DFT results

- ordered Sn0.2Si0.8C [I-4m2, no. 119]: PBE ΔE_f 0.04 eV atom⁻¹
- B3AlP3As [P3m1]: PBEsol cell volume per atom 14.0 Å3/atom
- In2Ga3Al3N8 [Pm, no. 6], -1% (001) biaxial strain: PET-OMAD-S (machine-learned potential) cell volume per atom 11.8 Å3/atom
- Ti2NCl [P-6m2, no. 187]: PET-OMAD-S (machine-learned potential) isotropic shear modulus μ (Hill approximation) 109.0 GPa, Young's modulus E in the Hill approximation 260.0 GPa, C11 285.2 GPa, C12 57.95 GPa, C13 82.88 GPa, C33 249.0 GPa
- Hf2S2SeTe [P3m1, no. 156]: rev-vdW-DF2 volumetric mass density 7.097 g/cm³, mean nearest-neighbor separation 2.636 Å, a-axis lattice constant 3.616 Å, unit-cell parameter c 12.97 Å, average nearest-neighbor distance at the 6-coordinate Hf site 2.681 Å
- hexagonal La2O3 [P-3m1, no. 164], 3 GPa: PET-OMAD-S (machine-learned potential) (remark: doubtful: it relaxed to a cell whose proportions differ from the given one's by over 8%) cell volume per atom 15.4 Å3/atom [experiment: La2O3 (Ia-3) at ambient pressure: volume 18.62 Å³/atom (diffraction)]
- HfTiMo2S8 [C2/m, no. 12]: r2SCAN volumetric mass density 4.795 g/cm³, mean nearest-neighbor separation 2.435 Å, a-axis lattice constant 11.95 Å, unit-cell parameter b 6.676 Å, unit-cell parameter c 7.150 Å, lattice parameter β (conventional cell) 125.0 deg
- ordered Sn0.375Si0.125Ge0.5 [P3m1, no. 156], -0.5% (11-20) biaxial strain: GFN1-xTB (tight binding) cell volume per atom 27.2 Å3/atom
- ordered WS1.75Se0.25 [Pm, no. 6], -0.8% (001) biaxial strain: MACE-MPA-0+D3(BJ) (machine-learned potential) strain energy 2.192 meV/atom, average in-plane stress (σ_xx + σ_yy)/2 (tensile > 0) -2.471 GPa
- ZnGeSe3, 2D sheet: PBE theoretical band-gap energy 0.00 eV
- SrInAs [P3m1, no. 156]: PBE theoretical band-gap energy 0.44 eV
- NaLiIn2Se4 [C2221]: PBEsol cell volume per atom 29.3 Å3/atom